{"formula": "MgZr2Au3", "case": "(101) film, thickness ≈ 12 Å, indexed as {301} in the underlying tetragonal cell", "xc": "BLYP", "calculated bandgap [eV]": 0.00}
{"formula": "Sr2MgSn", "sg": "Fm-3m, #225", "case": "(1 1 0) surface plane, 14.2 Å thin film", "xc": "rev-vdW-DF2", "calculated bandgap [eV]": 0.00}
{"formula": "Co4CuSe8", "sg": "F-43m, #216", "case": "(0 0 1) surface plane, 14.6 Å thin film", "xc": "HSE06", "calculated bandgap [eV]": 0.00}
{"formula": "BaCdOPo", "sg": "P6_3mc, #186", "case": "(11-20) surface plane, 8.9 Å thin film", "xc": "r2SCAN", "calculated bandgap [eV]": 2.10}
{"formula": "CaC2-type CeC2", "case": "(1 1 0) surface plane, 15.7 Å thin film", "expt.": "bulk CeC2 (CaC2 type, I4/mmm): band gap = 0 eV (metallic, no gap)", "xc": "HSE06", "calculated bandgap [eV]": 0.00}
{"formula": "LaAu2GaSn", "sg": "P4/nmm", "case": "(100) surface, 4.5 Å film", "xc": "HSE06", "calculated bandgap [eV]": 0.00}
{"formula": "Nb7Ir6", "sg": "R-3m, #166", "case": "(10-11) surface plane, 4.5 Å thin film", "xc": "PBEsol", "calculated bandgap [eV]": 0.00}
{"formula": "Sc6Te3SeS2", "sg": "C2/m, #12", "case": "(0 1 0) surface plane, 5.8 Å thin film", "xc": "HSE12s", "calculated bandgap [eV]": 0.00}
{"formula": "Sr2Ag", "sg": "I4/mcm, #140", "case": "(1 0 1) surface plane, 13.2 Å thin film", "xc": "HSE12s", "calculated bandgap [eV]": 0.00}
{"formula": "MgRuAs", "sg": "P-62m", "case": "(10-10) surface, 17.3 Å film", "xc": "HSE06", "calculated bandgap [eV]": 0.00}
{"formula": "matlockite-type BaFI", "case": "(1 0 0) surface plane, 13.8 Å thin film", "xc": "LAK", "calculated bandgap [eV]": 4.31}
{"formula": "InAl4As3Sb2", "sg": "C2, #5", "case": "(1 0 0) surface plane, 14.1 Å thin film", "xc": "r2SCAN", "remark": "doubtful: this method may have relaxed the cell to another structure than the given one", "calculated bandgap [eV]": 0.47}
{"formula": "SrIrSi", "sg": "P4/nmm, #129", "xc": "HSE06", "calculated bandgap [eV]": 0.00}
{"formula": "Zr2Ta3Ge4", "sg": "P21/c", "case": "(010) surface, 10.4 Å film", "xc": "HSE06", "calculated bandgap [eV]": 0.00}
{"formula": "CaBi2O6", "sg": "P-31m, #162", "xc": "HSE06", "calculated bandgap [eV]": 2.81}
{"formula": "V2Pd3", "sg": "I4/mmm", "case": "(110) surface, 5.7 Å film", "xc": "HSE06", "calculated bandgap [eV]": 0.00}
{"formula": "antifluorite Mg2Si", "expt.": "band gap = 0.77 eV (antifluorite, 0 K, indirect)", "xc": "vdW-DF", "calculated bandgap [eV]": 0.41}
{"formula": "SbAsO3", "sg": "P2_1/c, #14", "xc": "rVV10", "calculated bandgap [eV]": 3.17}
{"formula": "CdHg3Te4", "sg": "R3m, #160", "case": "(11-20) surface plane, 4.6 Å thin film", "xc": "r²SCAN+D3(BJ)-ATM", "calculated bandgap [eV]": 1.72}
{"formula": "Pb2Sn6Se7S", "sg": "Cm, #8", "xc": "HSE06", "calculated bandgap [eV]": 0.88}
{"formula": "Hf2O", "case": "(001) film, ca. 8 Å thick, outermost hafnium exchanged for titanium", "xc": "HSEsol", "calculated bandgap [eV]": 0.00}
{"formula": "LaPdIn2", "sg": "Cmcm, #63", "case": "(0 0 1) surface plane, 11.2 Å thin film", "xc": "HSE06", "calculated bandgap [eV]": 0.00}
{"formula": "Pt4Pd3Sb", "sg": "I4/mmm, #139", "case": "(1 0 0) surface plane, 9.9 Å thin film", "xc": "HSE12s", "calculated bandgap [eV]": 0.00}
{"formula": "RuSe2", "sg": "C2/m, #12", "case": "sheet, number of layers: 2", "expt.": "bulk RuSe2 (Pa-3): band gap = 0.76 eV (single crystal, optical absorption)", "xc": "rev-vdW-DF2", "calculated bandgap [eV]": 0.31}
{"formula": "BaMgPt2Al", "sg": "I-4m2", "case": "(100) surface, 8.6 Å film", "xc": "HSE06", "calculated bandgap [eV]": 0.00}
{"formula": "Sn2HfZrS6", "sg": "Pmc2_1, #26", "xc": "r2SCAN", "calculated bandgap [eV]": 1.27}
{"formula": "MgCd2SSe2", "sg": "Immm, #71", "case": "(0 1 0) surface plane, 11.0 Å thin film", "xc": "HSE06", "calculated bandgap [eV]": 1.50}
{"formula": "Sn3SeTe2", "sg": "P-3m1, #164", "case": "(11-20) surface plane, 4.4 Å thin film", "xc": "HSE06", "calculated bandgap [eV]": 1.51}
{"formula": "HfAlC2", "sg": "P4/mmm, #123", "xc": "HSE06", "calculated bandgap [eV]": 0.00}
{"formula": "Pt2Ni8Ga", "sg": "C2/m", "xc": "r2SCAN", "calculated bandgap [eV]": 0.00}
{"formula": "K2NaBP2", "sg": "C2/m, #12", "xc": "DD-r²SCANH", "calculated bandgap [eV]": 3.29}
{"formula": "TiWO5", "sg": "Cm", "case": "(010) surface, 5.7 Å film", "xc": "PBEsol", "calculated bandgap [eV]": 1.59}